Calculated properties

Task: estimate the revPBE+D3 result for parawollastonite-type CdSiO3.
Answer: lattice constant a 6.998 Å, lattice constant b 7.332 Å, unit cell dimension c 15.153 Å and lattice angle β 94.68 degrees
Measurements on it find a = 6.946, b = 7.256, c = 15.07 Å (on the paper's own axes).

Task: estimate the r²SCAN result for MnSiO3 clinopyroxene.
Answer: lattice constant a 9.537 Å, lattice constant b 9.301 Å, unit cell dimension c 5.340 Å and lattice angle β 102.33 degrees

Task: estimate the GGA-PBE result for La4Cu6MnS10 in No. 2.
Answer: lattice constant a 6.632 Å, lattice constant b 7.313 Å, unit cell dimension c 8.843 Å, interaxial angle alpha 83.38 degrees, lattice angle β 74.32 degrees and unit cell angle ∠(a, b) 89.65 degrees

Task: estimate the BEEF-vdW result for NdB6 in No. 221.
Answer: lattice constant a 4.134 Å
Measurements on NdB6 (Pm-3m) find a = 4.1 Å (D2_1 (CaB6 type)).